Within DFT (r2SCAN), Br_S (6-fold site) in La3NOS2 in C2/m, monoclinic (1 in 8) (remark: doubtful: a label or description may not fit the structure that was computed) is found to have a mean distance between the dopant and its 6 nearest neighbours of 3.266 Å. RuRh4Al5 in P4/mmm was studied in DFT (PBEsol), where its second-order elastic constant C33 equals 376.5 GPa, its second-order elastic constant C44 equals 119.2 GPa, its ν_H equals 0.264, its longitudinal sound velocity v_l (polycrystalline) equals 6.750 km s⁻¹, its speed of sound (shear waves, polycrystal) equals 3.820 km s⁻¹ and its Debye temperature from elastic constants equals 536.2 K. Within PET-OMat-S (machine-learned potential), HfTa2Co4Ge2Si2 in Immm is found to have a ΔE_f of -0.6 eV atom⁻¹. Nb2VGe6 in C222, orthorhombic was studied in SG4, where its D(E) averaged from about 0.4 eV below to about 0.4 eV above E_F equals 0.413 states/eV per atom. Within PET-MAD-S 1.6 (machine-learned potential), the (100) surface of SrPd2Sb2 in P4/nmm, tetragonal (6.9 Å film) is found to have a specific surface energy of 0.7 J m⁻². Neutral V_Fe (site 1 of 3) in Fe5Pt6Ni in Cmmm, orthorhombic (36-atom cell) was studied in PBEsol+DMFT, where its largest long-lived d-shell local moment in the paramagnetic state equals 2.839 μB and its instantaneous d-shell moment (maximum over sites) equals 2.993 μB. The (10-10) surface of Y2RuIn3 in P6_3/mmc, hexagonal (10.0 Å film) was studied in DFT (LDA), where its D(E) averaged from about 0.2 eV below to about 0.2 eV above E_F equals 0.791 states/eV per atom. A neutral Mg vacancy (next to 3 Se and 1 Te) in MgCd3Se2Te2 in P3m1 (48-atom cell, from the pure elements) was studied in DFT (r2SCAN), where its E_form equals 4.9 eV. Within hybrid DFT (HSE06), a neutral S vacancy (site 3 of 3) in Zr4NiS8 in C2/m (26-atom cell, from the pure elements) (remark: doubtful: it includes the strain energy of another functional's geometry) is found to have an E_form of 3.5 eV. Within DFT (r2SCAN), Co3AgCu2 in Pm, monoclinic is found to have a lattice parameter along the a axis of 3.618 Å, a b of 3.641 Å, a unit cell dimension c of 5.851 Å, a density of 9.326 g cm⁻³, a mean nearest-neighbour (NN) spacing of 2.464 Å and an average bond length from Ag to its 12 closest atoms of 2.639 Å. Within PBEsol+DMFT, Co3B (tricobalt boride) in Pnma, orthorhombic is found to have a largest long-lived d-shell local moment in the paramagnetic state of 0.542 μB, an instantaneous d-shell moment (maximum over sites) of 1.528 μB and a mass enhancement m*/m of 1.878. Within PBEsol+DMFT, L12-ordered CrPt3 is found to have a largest long-lived d-shell local moment in the paramagnetic state of 3.505 μB and an instantaneous d-shell moment (maximum over sites) of 3.753 μB. Within DFT (PBEsol), hexagonal GST147 is found to have a calculated E_LUMO − E_HOMO of 0.141 eV. The (100) surface of MnCo5Zn2 in I4/mmm, tetragonal (8.0 Å film) was studied in DFT (PBEsol), where its specific surface energy equals 2.3 J m⁻². Within hybrid DFT (HSE06), the (100) surface of HgS in Pmmn (8.4 Å film) is found to have a calculated minimum direct energy gap of 1.719 eV. In experiments on bulk HgS (cinnabar (alpha), P3121), the band gap is 2.1 eV (direct). Neutral Ir_Ni in IrNiCu2Al4 in Cmm2, orthorhombic (32-atom cell, from the pure elements) was studied in MS-PBEl (remark: doubtful: it includes the strain energy of another functional's geometry), where its E_form equals -1.2 eV. The (100) surface of Cd4MnS4Se in I-4, tetragonal (9.2 Å film) was studied in DFT (r2SCAN), where its electron affinity (EA) equals 4.0 eV. Within vdW-DF3-opt1, In substituting for Pb (site 2 of 2) in LiIrPb2O6 in R3 (1 in 8) is found to have a D(E) averaged from about 0.4 eV below to about 0.4 eV above E_F of 0.388 states/eV per atom. A slab cut parallel to the (10-10) plane of CrGe (chromium monogermanide) (about 12 Å thick) was studied in BEEF-vdW, where its work function Φ equals 4.7 eV. Within MACE-MPA-0 (machine-learned potential), AgAu3Sn4Sb4 in P-43m, cubic is found to have a speed of sound (shear waves, polycrystal) of 0.643 km s⁻¹ and a Debye temperature from elastic constants of 72.89 K. Na3Sr3AsPSb in P-6, hexagonal was studied in hybrid DFT (HSE06), where its ΔE_f equals -0.9 eV atom⁻¹. Within DFT (r2SCAN), Si_In in TlSe-type In0.5Ga0.5Te (1 in 8) is found to have a lattice parameter along the a axis of 8.509 Å and a unit cell dimension c of 6.712 Å. Zr2NbVO8F2 in Cm, monoclinic was studied in hybrid DFT (HSE06), where its average bond length from V to its 4 closest atoms equals 1.704 Å and its average bond length from Nb to its 4 closest atoms equals 1.821 Å. Within HLE17, CsAgPSe3 in P2_1/c, monoclinic is found to have a calculated largest eigenvalue gap in the neighborhood of the Fermi level of 1.883 eV and a calculated E_LUMO − E_HOMO of 1.883 eV. Experiment gives it a band gap of 2.55 eV (powder, 295 K, diffuse reflectance).